Calculations on Tl2CuNiCl6 [I4/m] with r²SCAN+U yield a calculated band gap of 0.9 eV.
Calculations on Sn2SeS [P21/m] with r²SCAN+rVV10 yield a magnetic moment of 0.0 μB/atom.
With r2SCAN meta-GGA, we obtain for Ca4MnTe5 [R-3m] a volume of 31 Å³/atom.
With an optimally tuned hybrid (PBE-based), we obtain for tetragonal AgInS2 a tuned share of exact exchange at short range of 27.1 % and a spread of the Wannier function that it's tuned on of 2.08 Å².
With r2SCAN meta-GGA, we obtain for CoMnSi [P4/nmm] a density of 6.18 g/cm³, a cohesive energy of 4.58 eV/atom and a states at Fermi level of 0.238 per eV per atom.
With r2SCAN meta-GGA, we obtain for TiMnNi2Ga2 [P63/mmc] a volume of 13 Å³/atom.
Calculations on F2Fe [C2/m] with HSE06 hybrid DFT yield a narrowing of the HSE06 gap on aligning the spins of 0.18 eV and a HSE06 gap with parallel spins of 3.33 eV.
Calculations on CdGeN2 [Pca21] with r2SCAN meta-GGA yield a magnetic moment of 0.0 μB/atom.
With DFT (PBE), we obtain for LuPd2Si [Pnma] a magnetic moment of 0.0 μB/atom.
With r²SCAN+U, we obtain for Bi5Fe3Mn3O18 [P1] a density of 7.97 g/cm³ and an energy above competing phases of 75 meV/atom.
Calculations on AlLaPt2 [P63/mmc] with r2SCAN meta-GGA yield a formation energy of -1.2 eV/atom.
With rev-vdW-DF2, we obtain for FeOCl-type INZr a formation energy of -1.5 eV/atom.
When Br3CsV (P63/mmc) is measured, the volume is 31.36 Å³/atom (diffraction). With DFT (PBE), we obtain for Br3CsV [P63/mmc] a volume of 33 Å³/atom.
Calculations on FeSb2Sc6 [P-62m] with DFT (PBE) yield a density of 4.78 g/cm³, an energy above competing phases of -12 meV/atom, a cohesive energy of 4.47 eV/atom and a states at Fermi level of 1.03 per eV per atom.
With r2SCAN meta-GGA, we obtain for FeRu2Ta [Fm-3m] a density of 12.54 g/cm³, a cohesive energy of 6.62 eV/atom and a states at Fermi level of 0.24 per eV per atom.
Calculations on GdPd [Cmcm] with r2SCAN meta-GGA yield a magnetic moment of 3.7 μB/atom.